Formation energy: calculated and measured

(NH4)2SiF6 (Fm-3m): calculated: rev-vdW-DF2 -1.625 eV/atom | expt.: -629.7 kcal/mol, or -1.606 eV/atom (formation enthalpy, 298 K)
Rb4CdCl6 (R-3c): calculated: r²SCAN -2.03 eV/atom; r2SCAN+rVV10 -2.093 eV/atom | expt.: -2180 kJ/mol, or -2.054 eV per atom (formation enthalpy, by solution calorimetry)
A15 Nb3Al: calculated: HSE -0.238 eV/atom; GGA-PBE -0.185 eV/atom; DFT-LDA -0.178 eV/atom | expt.: -77 kJ/mol, or -0.2 eV/atom (formation enthalpy, powder, 298 K, Knudsen effusion vapour pressure)
Ca2Al2SiO7 (P-421m): calculated: r²SCAN -3.299 eV/atom | expt.: -3985 kJ/mol, or -3.4418 eV/atom (formation enthalpy, gehlenite, 298.15 K); -945.55 kcal/mol, or -3.4169 eV/atom (formation enthalpy, gehlenite, 298 K); -957.1 kcal/mol, or -3.459 eV/atom (formation enthalpy, gehlenite, 298 K)
Ta2Si (I4/mcm): calculated: GGA-PBEsol -0.602 eV/atom; r²SCAN -0.611 eV/atom; GGA-PBE -0.553 eV/atom | expt.: -127 kJ/mol, or -0.438 eV/atom (formation enthalpy, 298 K); -30.7 kcal/mol, or -0.444 eV/atom (formation enthalpy, tetragonal)
MgSiO3 (R-3): calculated: a learned potential, on a structure that the potential relaxed and DFT didn't, by a learned potential, on a structure that it relaxed and DFT didn't -3.129 eV/atom | expt.: -1509 kJ/mol, or -3.128 eV/atom (formation enthalpy, akimotoite, 298 K); -1490 kJ/mol, or -3.0875 eV/atom (formation enthalpy, ilmenite, 298 K); -1486.6 kJ/mol, or -3.0815 eV/atom (formation enthalpy, ilmenite, 298 K)
AuCu3-type YbTl3: calculated: SevenNet-l3i5 (machine-learned potential) -0.279 eV/atom; r²SCAN -0.286 eV/atom; r2SCAN+rVV10 -0.369 eV/atom | expt.: -26.21 kcal/mol, or -0.2841 eV/atom (formation enthalpy, AuCu3 type, 298 K, DTA)
FeB-type MnB: calculated: GGA-PBEsol -0.525 eV/atom; HSE -0.106 eV/atom; PBE0 -0.109 eV/atom | expt.: -75.31 kJ/mol, or -0.3903 eV/atom (formation enthalpy, 298 K); -75.3 kJ/mol, or -0.39 eV/atom (formation enthalpy, 298 K)
α-Mg2SiO4: calculated: GGA-PBEsol -2.93 eV/atom; PBE0 -2.944 eV/atom; r²SCAN -3.079 eV/atom | expt.: -2177 kJ/mol, or -3.223 eV/atom (formation enthalpy, 298 K, Kubaschewski's thermochemical tables)
natron (Na2CO3·10H2O): calculated: r2SCAN+rVV10 -1.213 eV/atom | expt.: -4081.3 kJ/mol for Na2CO3(H2O)10, or -1.175 eV/atom (formation enthalpy, natron)
rock-salt NdN: calculated: PBE0 -1.465 eV/atom; DFT-LDA -1.615 eV/atom; GGA-PBEsol -1.468 eV/atom | expt.: -73 kcal/mol, or -1.58 eV/atom (formation enthalpy, NaCl type)
vacancy-ordered double perovskite Cs2WCl6 (Fm-3m): calculated: r2SCAN+U -1.711 eV/atom; GGA-PBE -1.402 eV/atom; GGA-PBEsol -1.448 eV/atom | expt.: -1446 kJ/mol, or -1.665 eV/atom (formation enthalpy, 298 K, combustion calorimetry)
cinnabar-type HgO (P3121): calculated: optB86b-vdW -0.4 eV/atom; r²SCAN -0.4 eV/atom; rev-vdW-DF2 -0.386 eV/atom | expt.: -89.54 kJ/mol, or -0.464 eV/atom (formation enthalpy, red hexagonal); -90.33 kJ/mol, or -0.4681 eV/atom (formation enthalpy, red, hexagonal, 298 K)
K3Sb (P63/mmc): calculated: r²SCAN -0.553 eV/atom; DFT-LDA -0.459 eV/atom; GGA-PBEsol -0.406 eV/atom | expt.: -180 kJ/mol, or -0.47 eV/atom (formation enthalpy, 298 K, thermochemical tables); -188 kJ/mol, or -0.487 eV/atom (formation enthalpy, hexagonal DO18, 298 K); -45 kcal/mol, or -0.488 eV/atom (formation enthalpy, Na3Bi type, 298 K)
cubic AlAs: calculated: GGA-PBEsol -0.436 eV/atom; r²SCAN -0.631 eV/atom; HSE -0.615 eV/atom | expt.: -28 kcal/mol, or -0.607 eV/atom (formation enthalpy)
monoclinic MoO2 (P21/c): calculated: HSE -1.905 eV/atom; GGA-PBEsol -2.024 eV/atom; PBE0 -1.917 eV/atom | expt.: -588.9 kJ/mol, or -2.035 eV/atom (formation enthalpy, 298 K)